* Si₈C₇Ge (Pm): PET-OMAD-S (machine-learned potential) volume 11.4 Å³ per atom
* trigonal lithium niobate, +3% biaxial strain in the (0001) plane, other dimensions held: DFT (LDA) lowest optical phonon at the zone centre (negative if imaginary) 135.7 cm⁻¹
* BaCo2Mn2O8 (C2/m): PBE+U largest spin moment on one atom 3.120 μB
* In2O3 (C2/m), -0.5% uniaxial strain along [001]: DFT-PBEsol volume 13.2 Å³ per atom [observed: unstrained In2O3 (R-3c): volume 12.61 Å³/atom (diffraction)]
* HfZr₂SiO₈ (Pmmm): DFT-PBEsol hole mass (harmonic mean over directions) 2.448 m_e
* CsCl-type TiRu: DFT-PBEsol density of states within about 0.2 eV of the Fermi level 0.268 states/eV per atom, mean Fermi velocity 6.656 10⁵ m/s, Drude plasma energy (mean over directions) 4.981 eV, resistivity times mean free path, ρλ (mean over directions) 14.45 10⁻¹⁶ Ω m²
* CaSrNF (R3m), +1% biaxial strain in the (0001) plane: vdW-DF-cx calculated band gap 1.85 eV
* Au (Im-3m): WC volume 17.5 Å³ per atom [observed: Au (Fm-3m): volume 16.96 Å³/atom (diffraction)]
* AgAl (P3m1): DFT-PBEsol density of states within about 0.2 eV of the Fermi level 0.279 states/eV per atom, mean Fermi velocity 8.023 10⁵ m/s, Drude plasma energy (mean over directions) 6.852 eV, Drude plasma energy (in the basal plane) 7.035 eV, Drude plasma energy (along c) 6.471 eV, resistivity times mean free path, ρλ (mean over directions) 11.06 10⁻¹⁶ Ω m²
* TaSbO5 (Pm), +1.6% biaxial strain in the (100) plane: HSE06@PBE calculated band gap 3.04 eV
* KFeZrF₇ (Cmcm): PBE+U largest spin moment on one atom 3.800 μB
* GeSi4 (C2/m), +1% uniaxial strain along [010]: DFT (LDA) calculated band gap 0.49 eV [observed: Si0.8Ge0.2 (alloy, amorphous): optical gap 1.62 eV (film, hydrogenated (a-Si1-xGex:H), glow discharge)]
* WZr₄C₅ (R3̄m): DFT-r2SCAN calculated band gap 0.00 eV
* K2AlBZrO6 (R3m): MACE-MPA-0 (machine-learned potential) volume 14.8 Å³ per atom
* BaZr₃O₆ (P4/mmm): RPBE calculated band gap 0.00 eV
* InAlNSb (Cm): DFT-PBE density 5.637 g/cm³, mean distance to the nearest neighbour 2.032 Å, lattice constant a 5.445 Å, lattice constant b 5.576 Å, lattice constant c 5.883 Å, β of the conventional cell 113.7 °
* scheelite-type hafnium germanate: DFT-PBEsol lattice constant a 4.853 Å, lattice constant c 10.48 Å, density 8.478 g/cm³, mean distance to the nearest neighbour 1.838 Å [observed: a = 4.85, c = 10.5 Å (scheelite)]
* WNb2CN2 (C2): PET-MAD-S 1.6 (machine-learned potential) energy of formation -0.83 eV per atom
* vacancy-ordered double perovskite cesium hexachlorotitanate: DFT-PBE (remark: without LO-TO splitting) top optical phonon 314 cm⁻¹
* wurtzite cadmium selenide (P6₃mc): PBE+D3(BJ) volume 28.9 Å³ per atom [observed: volume 28.05 Å³/atom (diffraction)]
* YSc₄Al₂N₇ (I4mm): DFT-PBE lattice constant a 3.197 Å, lattice constant c 31.17 Å, density 4.386 g/cm³, mean distance to the nearest neighbour 2.110 Å
* ordered Mg₀.₅Zn₀.₅Se (P3m1), +1.5% uniaxial strain along [11-20]: PET-OMat-S+D3(BJ) (machine-learned potential) volume 24.4 Å³ per atom
* Co5Cu (P-3m1), -0.8% biaxial strain in the (0001) plane: MACE-MPA-0 (machine-learned potential) volume 10.9 Å³ per atom
* PbCrO₃ (Pm3̄m): DFT-r2SCAN (remark: not the ground state) net moment 0.40 μB per atom